When Al2MgO4 spinel (space group Fd-3m, cubic) (-3% biaxial strain parallel to (001)) is calculated with PBEsol, the volume is 9.2 Å³ per atom. In the lab, unstrained Al2MgO4 (Fd-3m) shows a volume of 9.45 Å³/atom (diffraction).
When RuO2 (space group P42/mnm) (-0.5% uniaxial strain along [110]) is calculated with PET-OMat-S (machine-learned potential), the volume is 10.6 Å³ per atom. In experiments on unstrained RuO2 (P42/mnm), the volume is 10.45 Å³/atom (diffraction).
When Al4TaW (space group P4/mmm, tetragonal) is calculated with RPBE, the volume is 16.3 Å³ per atom.
When AlB2N3 (space group I-4m2, tetragonal) (+1% biaxial strain parallel to (100)) is calculated with PBEsol, the volume is 7.4 Å³ per atom.
When AuGeLa (space group P6_3mc, hexagonal) (-0.75% biaxial strain parallel to (0001)) is calculated with r²SCAN+SOC, the volume is 23.7 Å³ per atom. As measured, unstrained AuGeLa (P63mc) has a volume of 23.45 Å³/atom (diffraction).
When fcc Li is calculated with r2SCAN, the volume is 20.9 Å³ per atom. In experiments on Li (Fm-3m), the volume is 21.35 Å³/atom (diffraction).
When STeZn2 (space group P-4m2, tetragonal) is calculated with WC, the volume is 23.9 Å³ per atom.
We ran revPBE on rock-salt FNa (space group Fm-3m, cubic) (at 4.5 GPa) and found that its volume is 12.5 Å³ per atom. In experiments on FNa (Fm-3m) at ambient pressure, the volume is 12.44 Å³/atom (303 K, diffraction).
We ran BLYP on La2O2Se (space group P-3m1, trigonal) (+2.25% [0001] uniaxial strain) and found that its volume is 22.1 Å³ per atom. Measurements on unstrained La2O2Se (P-3m1) find a volume of 20.44 Å³/atom (diffraction).
We ran BLYP on AgSb (space group P3m1, trigonal) (remark: doubtful: it relaxed to a cell whose proportions differ from the given one's by over 8%) and found that its volume is 27.3 Å³ per atom.
When hexagonal La2O3 (at 8 GPa) is calculated with LDA, the volume is 14.7 Å³ per atom. In experiments on La2O3 (Ia-3) at ambient pressure, the volume is 18.62 Å³/atom (diffraction).
When NTi is calculated with r2SCAN, the volume is 9.5 Å³ per atom. Experimentally, NTi (Fm-3m) has a volume of 9.49 Å³/atom (diffraction).
We ran PET-OMAD-S (machine-learned potential) on C15 Ir2Sr and found that its volume is 18.6 Å³ per atom.
When BAl2As3 (space group P3m1) is calculated with PBE+D3(BJ), the volume is 19.7 Å³ per atom.
When L12 ScAl3 (space group Pm-3m) is calculated with LDA, the volume is 16.3 Å³ per atom.
When AlCu3 (space group Pmmm, orthorhombic) is calculated with r2SCAN, the volume is 12.1 Å³ per atom.